When ZrN in P6<sub>3</sub>/mmc, hexagonal (-1.5% isotropic strain within the (11-20) plane) is calculated with PET-MAD-S 1.6 (machine-learned potential) (remark: without LO-TO splitting), the ω<sub>max</sub>(Γ) is 659 cm^-1.
We ran MACE-MPA-0 (machine-learned potential) on CdIn2SnO6 in P-6m2 (remark: without LO-TO splitting) and found that its ω<sub>max</sub>(Γ) is 600 cm^-1.
We ran GFN1-xTB (tight binding) on BN in P-6m2, hexagonal (+3% biaxial strain in (0001), no Poisson relaxation) (remark: without LO-TO splitting) and found that its ω<sub>max</sub>(Γ) is 1085 cm^-1. In experiments on unstrained BN (hexagonal, AA' stacking, P63/mmc), the highest zone-centre phonon is 1366 cm⁻¹ (Raman spectroscopy).
We ran GGA-PBE on wurtzite MgSe in P6<sub>3</sub>mc, hexagonal (remark: without LO-TO splitting) and found that its ω<sub>max</sub>(Γ) is 283 cm^-1.
We ran EAM (force field) on AgAu<sub>3</sub> in Pm-3m, cubic (cell parameters taken from CuAu<sub>3</sub>) (remark: without LO-TO splitting) and found that its ω<sub>max</sub>(Γ) is 176 cm^-1.
We ran GGA-PBEsol on MgIn2HfO6 in P-3m1 (+0.75% uniaxial strain along [11-20]) (remark: without LO-TO splitting) and found that its ω<sub>max</sub>(Γ) is 664 cm^-1.
When GaAlPSb in P3m1 is calculated with GGA-PBE (remark: without LO-TO splitting), the ω<sub>max</sub>(Γ) is 412 cm^-1.
When ordered AlP<sub>0.75</sub>As<sub>0.25</sub> in Amm2, orthorhombic is calculated with r2SCAN+D4 (remark: without LO-TO splitting), the ω<sub>max</sub>(Γ) is 435 cm^-1.
When a nanosheet of SnO (in-plane ε<sub>xx</sub> = ε<sub>yy</sub> = +1.6%) is calculated with PBE+D3 (remark: without LO-TO splitting), the ω<sub>max</sub>(Γ) is 548 cm^-1.
We ran PET-OMat-S (machine-learned potential) on ordered SnS<sub>0.2</sub>Se<sub>0.4</sub>Te<sub>0.4</sub> in Cm, monoclinic (remark: without LO-TO splitting) and found that its ω<sub>max</sub>(Γ) is 199 cm^-1.
We ran rev-vdW-DF2 on BSb in P-6m2, hexagonal (remark: without LO-TO splitting) and found that its ω<sub>max</sub>(Γ) is 715 cm^-1.
When LiNaIn2Se4 in I-4 is calculated with MACE-MPA-0+D3(BJ) (machine-learned potential) (remark: without LO-TO splitting), the ω<sub>max</sub>(Γ) is 336 cm^-1.